Calculated properties

Formula & Symmetry & System & Theory & Remark & Volume [Å³/atom] & experiment \\
\hline
Ru1 Ta2 Ti2 & #139 & - & MACE-MPA-0 (machine-learned potential) & - & 17 & - \\
Pb1 Si1 Sn2 & #187 & - & LDA & - & 30 & - \\
LiSeO3F & C2/m & - & r2SCAN+D4 & - & 14 & - \\
Hf1 S4 Sn1 & #164 & - & r2SCAN+rVV10 & - & 23 & - \\
N1 Ni3 Sn1 & #221 & +1.5% biaxial strain in the (111) plane & optB88-vdW & - & 12 & - \\
F8 Mg1 Nb1 O2 V1 & #8 & +1.2% uniaxial strain along [100] & BEEF-vdW & - & 16 & - \\
As4 Cd2 Ge1 Si1 & #121 & - & HISS & - & 24 & - \\
Cd2 Hg1 S3 Se1 Zn1 & #6 & - & HSE06 & - & 25 & - \\
F4 Mg1 Tl2 & #139 & - & LDA & - & 15 & - \\
In2 S4 Te1 & #12 & -0.75% biaxial strain in the (001) plane & HSE06+D3 & - & 27 & - \\
Br2 Sr2 Te1 & #164 & - & rVV10 & - & 36 & - \\
Co6 Mn1 Sn3 Zr2 & #71 & - & r2SCAN+rVV10 & - & 15 & - \\
In1 Ti1 Zn1 Zr1 & #99 & - & PBEsol & - & 18 & - \\
Al3 As1 Ga1 Sb3 & #156 & - & LDA & - & 27 & - \\
Co1 F6 Pt1 & #148 & -0.8% biaxial strain in the (10-10) plane & HSE06 & - & 13 & unstrained Co1 F6 Pt1 (R-3): volume 12.46 Å³/atom (diffraction) \\
HfTaNb & Imma & - & PET-MAD-S 1.6 (machine-learned potential) & - & 20 & - \\
Ba2IrZnO6 & Fm-3m & at 6 GPa & MACE-MPA-0 (machine-learned potential) & not the ground state & 13 & - \\
Al1 Si2 Y2 & #71 & -0.5% biaxial strain in the (001) plane & PET-OMAD-S (machine-learned potential) & - & 20 & unstrained Al1 Si2 Y2 (Immm): volume 20.17 Å³/atom (diffraction) \\
Hg1 Se4 Si1 Tl2 & #121 & - & PBEsol & - & 31 & - \\
Al1 Cu1 Hg2 S4 & #121 & - & TM & - & 22 & - \\
Hf1 O1 Zr3 & #221 & - & PBEsol & - & 18 & - \\
CrAs2 & P63/mmc & - & HSE12s & - & 16 & - \\
Al5 Nb1 Ni4 & #123 & - & BEEF-vdW & - & 13 & - \\
In1 Pt7 & #225 & - & PET-MAD-S 1.6 (machine-learned potential) & - & 16 & - \\